* YRh<sub>5</sub>(10-13) [No. 191]: r²SCAN surface energy 2.07 J/m2
* NiCu11Ge4 [P21/m], (001) surface, no spin: r²SCAN surface energy 1.12 J/m2
* Sr<sub>3</sub>Ag<sub>2</sub>As<sub>3</sub> [No. 63]: r²SCAN shear modulus 27 GPa, Young's modulus 69 GPa
* NiTe(02-21) [No. 160], nonmagnetic calculation: r²SCAN surface energy 0.54 J/m2
* Cu<sub>3</sub>Se<sub>2</sub>S [No. 194]: a learned potential, on slabs that it relaxed and DFT didn't mean surface energy of the equilibrium shape, from slabs that a learned potential relaxed and DFT didn't 0.60 J/m², share of the equilibrium shape on its main form of face, from slabs that a learned potential relaxed and DFT didn't 33 %, flatness of the equilibrium shape, from slabs that a learned potential relaxed and DFT didn't 1, elongation of the equilibrium shape, from slabs that a learned potential relaxed and DFT didn't 1.19, sphericity of the equilibrium shape, from slabs that a learned potential relaxed and DFT didn't 0.95
* GaAlO<sub>3</sub> [No. 161]: r²SCAN volume 9.0 Å³/atom
* Mn<sub>7</sub>Ni<sub>2</sub>Ga<sub>7</sub> [No. 25]: r²SCAN density 7.52 g/cm³, energy above competing phases 43 meV/atom, cohesive energy 3.48 eV/atom, states at Fermi level 0.38 per eV per atom
* SrHgO<sub>2</sub> [No. 166], sodium atom occupying a strontium lattice site (Na<sub>Sr</sub>): the study of a defect (r2SCAN, against HSE06's band edges, with one trapped carrier's self-interaction removed) defect's formation energy in mid-gap, under the growth that favours it 0.92 eV
* Li<sub>3</sub>Ga<sub>2</sub>N<sub>3</sub>(10-10) [No. 186]: r²SCAN ionization energy 2.77 eV
* Mg<sub>3</sub>In<sub>4</sub>Ga [No. 139]: r²SCAN volume 22.5 Å³/atom
* TaWCN [No. 25], pH: 0: a Pourbaix diagram (r2SCAN, with tabulated energies of ions and oxides) driving force to decompose in water at pH 0 and 0.3 V 1.53 eV per atom, share of its atoms other than O and H that dissolve or leave as gas at pH 0 and 0.3 V 50 %, volume of the solids with oxygen that it turns into at pH 0 and 0.3 V, over its own 2.4
* Cs<sub>2</sub>GeTeSe<sub>2</sub> [No. 12]: G0W0 with the Bethe-Salpeter equation (from r2SCAN) energy of the lowest direct exciton by G0W0 and the Bethe-Salpeter equation 1.84 eV, calculated binding energy of the exciton that the optical gap counts 0.61 eV
* Ga<sub>20</sub>Sn<sub>4</sub>TeO<sub>40</sub> [No. 12]: r2SCANh calculated band gap with spin-orbit coupling 2.29 eV, density 5.83 g/cm³, energy above competing phases 36 meV/atom
* CdZnBe<sub>2</sub>Te<sub>4</sub> [No. 31]: HSE calculated band gap 2.41 eV
* Ir3O7 [P42/mnm]: r²SCAN formation energy -0.81 eV/atom
* LaIrS3 [Pnma], Ca on La's site: the study of a defect (r2SCAN, against HSE06's band edges) dopant's formation energy in mid-gap 0.21 eV
* Ca<sub>5</sub>Y<sub>2</sub>O<sub>8</sub> [No. 12]: r²SCAN volume 14.7 Å³/atom
* LiAg<sub>3</sub>Ta<sub>4</sub>O<sub>12</sub> [No. 161], neutral vacancy on the oxygen sublattice (V<sub>O</sub>), oxygen chemical potential at its upper limit: r²SCAN formation energy 4.93 eV
* Zr<sub>8</sub>N<sub>9</sub> [No. 194]: r²SCAN formation energy -1.79 eV/atom
* Rb<sub>3</sub>(SH)<sub>2</sub>(SeH) [No. 11]: r2SCAN+rVV10 bulk modulus 15 GPa
* TaMoS<sub>4</sub> [No. 57]: r²SCAN density 5.72 g/cm³, cohesive energy 5.31 eV/atom, states at Fermi level 0.43 per eV per atom
* LiNi<sub>4</sub>CoO<sub>6</sub> [No. 12]: r2SCAN+rVV10 net magnetic moment 0.00 μB/atom
* MgCu2Si2 [I4/mmm], (102) surface: GGA-PBEsol surface energy 1.19 J/m2
* FePd<sub>6</sub>Cu [No. 225]: r²SCAN net magnetic moment 0.66 μB/atom